Computed values

PET-OMAD-S (machine-learned potential) predicts that lead mercury tin telluride (Pb₂HgSn₂Te₅) in P4mm, No. 99 (+2% biaxial strain in the (001) plane) has a mean atomic volume of 32 Å^3/atom.
r2SCAN predicts that FeRhAl₂ intermetallic in Fm3̄m, No. 225 has a mean atomic volume of 12 Å^3/atom.
PBEsol gives cobalt nickel silicide (Co₂NiSi₆) in P3̄m1, No. 164 a mean atomic volume of 13 Å^3/atom.
PBEsol gives VW2CN2 in Cm (+3% biaxial strain in the (010) plane) a mean atomic volume of 10 Å^3/atom.
BLYP predicts that RuPdNi2Ge4 in Pm (+1% biaxial strain in the (001) plane) has a mean atomic volume of 16 Å^3/atom.
PBE gives Ta3NbC4 in C2/m a mean atomic volume of 11 Å^3/atom.
PBEsol gives zinc cadmium tungsten oxide (ZnCdW₂O₆) in R32, No. 155 (-4.5% biaxial strain in the (0001) plane) a mean atomic volume of 11 Å^3/atom.
MACE-MPA-0 (machine-learned potential) gives Ta₃Nb₃CN₂ in P3m1, No. 156 a mean atomic volume of 14 Å^3/atom.
LDA predicts that AlGeSiO₆ in P2, No. 3 has a mean atomic volume of 16 Å^3/atom.
GFN1-xTB (tight binding) gives zirconium vanadium nitride (ZrV₄N₅) in I4/mmm, No. 139 a mean atomic volume of 9 Å^3/atom.
MACE-MPA-0 (machine-learned potential) gives strontium aluminum niobium oxide (Sr₃AlNbO₇) in I4mm, No. 107 (-0.5% biaxial strain in the (001) plane) a mean atomic volume of 14 Å^3/atom.
PBE predicts that In₂Ga₂P₃Sb in Amm2, No. 38 has a mean atomic volume of 26 Å^3/atom.
As measured, CaTiO3 (Pnma) has a volume of 11.18 Å³/atom (diffraction). PBEsol gives orthorhombic CaTiO₃ a mean atomic volume of 11 Å^3/atom.
PBEsol predicts that TaTi2IrO8 in Pmmm has a mean atomic volume of 11 Å^3/atom.
Experiment gives unstrained CoSi2 (Fm-3m) a volume of 12.87 Å³/atom (diffraction). LDA gives fluorite-type CoSi₂ in Fm3̄m, No. 225 (+3% uniaxial strain along [110]) a mean atomic volume of 12 Å^3/atom.
GFN1-xTB (tight binding) gives ordered Ge₀.₇₅Si₀.₂₅ in P6₃mc, No. 186 a mean atomic volume of 24 Å^3/atom.
In experiments on unstrained Si (Fd-3m), the volume is 20.02 Å³/atom (diffraction). r2SCAN predicts that lonsdaleite Si (+2.4% uniaxial strain along [0001]) has a mean atomic volume of 20 Å^3/atom.
MACE-MPA-0 (machine-learned potential) gives Mn3Sn in P63/mmc a mean atomic volume of 14 Å^3/atom.
LDA predicts that IrRhAl₂ intermetallic in P4/mmm, No. 123 (-1% biaxial strain in the (001) plane) has a mean atomic volume of 13 Å^3/atom.
PET-OMat-S (machine-learned potential) gives SnSi6C7 in I-4m2 (+1% biaxial strain in the (001) plane) a mean atomic volume of 11 Å^3/atom.
GFN1-xTB (tight binding) predicts that cobalt nickel silicide (Co₂Ni₃Si₁₀) in R3̄m, No. 166 has a mean atomic volume of 14 Å^3/atom.
PET-OMAD-S+D3(BJ) (machine-learned potential) gives tin platinum sulfide (SnPtS₄) in P2/m, No. 10 (-2% biaxial strain in the (001) plane) a mean atomic volume of 18 Å^3/atom.
r2SCAN predicts that HgBe3S2Se2 in Pmm2 (+1% biaxial strain in the (010) plane) has a mean atomic volume of 19 Å^3/atom.
CHGNet 0.3.0 (machine-learned potential) gives Zr3CN2 in Immm (+1% uniaxial strain along [001]) a mean atomic volume of 13 Å^3/atom.
PBEsol gives SnS2 in I4/m (-1.5% uniaxial strain along [001]) a mean atomic volume of 27 Å^3/atom.
PBEsol gives indium scandium oxide (InScO₃) in P6₃/mmc, No. 194 (+1.5% biaxial strain in the (0001) plane) a mean atomic volume of 13 Å^3/atom.
LDA gives In₄Ga₄P₅As₃ in P1, No. 1 a mean atomic volume of 23 Å^3/atom.
PET-OMAD-S (machine-learned potential) gives GaAlPAs in R3m, No. 160 (-0.5% biaxial strain in the (11-20) plane) a mean atomic volume of 21 Å^3/atom.
PET-OMat-S (machine-learned potential) predicts that Fe₃Co₄Ni₂Sn₃ intermetallic in P3̄m1, No. 164 has a mean atomic volume of 13 Å^3/atom.
PBEsol predicts that cobalt palladium silicide (CoPdSi₄) in R3̄m, No. 166 (-1% uniaxial strain along [0001]) has a mean atomic volume of 14 Å^3/atom.
As measured, MnGa2S4 (C2/c) has a volume of 20.77 Å³/atom (diffraction). MACE-MPA-0 (machine-learned potential) predicts that defect chalcopyrite MnGa₂S₄ has a mean atomic volume of 22 Å^3/atom.
SevenNet-l3i5 (machine-learned potential) predicts that spinel MgTi₂O₄ (at 2.5 GPa) has a mean atomic volume of 11 Å^3/atom.